{"compound": "cubic C1 Co2 Nb4", "space_group": "Fd-3m, No. 227", "method": "DFT-r2SCAN", "maximum local magnetic moment [μ_B]": 1.52, "saturation magnetisation μ_0M_s [T]": 0.42, "absolute DOS spin polarization at EF [%]": 40, "FM stabilisation energy against the most favourable competing order [meV per magnetic atom]": 38}
{"compound": "rhombohedral Au3 Ba6 La2", "space_group": "R-3m, No. 166", "method": "DFT-PBEsol", "magnetic moment per atom [Bohr magnetons per atom]": 0.00}
{"compound": "bracewellite (chromium oxyhydroxide)", "measured": "CrO(OH) (Pmn21): bulk modulus 191 GPa (300 K, synchrotron X-ray diffraction to 6.2 GPa)", "method": "DFT-r2SCAN", "bulk modulus B [GPa]": 147}
{"compound": "tetragonal lithium barium phosphate", "space_group": "I-4, No. 82", "method": "DFT-r2SCAN", "cell volume per atom [A^3/atom]": 14.4}
{"compound": "tetragonal Cs2 F6 Li1 V1", "space_group": "I4/mmm, No. 139", "method": "r2SCAN+rVV10", "cell volume per atom [A^3/atom]": 15.6}
{"compound": "orthorhombic Au1 Bi1 Cs2", "space_group": "Cmcm, No. 63", "method": "DFT-HSE06", "computed energy band gap [eV]": 1.50}
{"compound": "Cu2ZnO4", "space_group": "Fd-3m", "system": "compare: mixture", "method": "DFT-PBE", "volume per atom (PBE) [A^3/atom]": 10.57, "energy of formation calculated with the PBE functional [eV/atom]": -0.664, "largest atom-resolved magnetic moment from GGA-PBE [μ_B]": 0.89}
{"compound": "tetragonal Fe1 O4 Ru1", "space_group": "I4_1md, No. 109", "method": "DFT-r2SCAN", "maximal altermagnetic spin-splitting energy [eV]": 0.67, "average AM spin splitting [eV]": 0.124, "energy gain of the most stable altermagnetic configuration over the lowest non-altermagnetic one [meV per magnetic atom]": 46.8}
{"compound": "β-erbium disilicate", "method": "DFT-PBE", "formation energy [eV/atom]": -3.24}
{"compound": "rhombohedral B2 Ba1 O6 Pb1", "space_group": "R-3, No. 148", "method": "DFT-r2SCAN", "formation energy [eV/atom]": -2.32}
{"compound": "cubic Ba2 Cr1 O6 Os1", "space_group": "Fm-3m, No. 225", "method": "r2SCAN+U", "density [g cm⁻³]": 8.00}
{"compound": "trigonal Mg1 O2 Tl2", "space_group": "P-3m1, No. 164", "method": "r2SCAN+rVV10", "formation energy [eV/atom]": -1.52}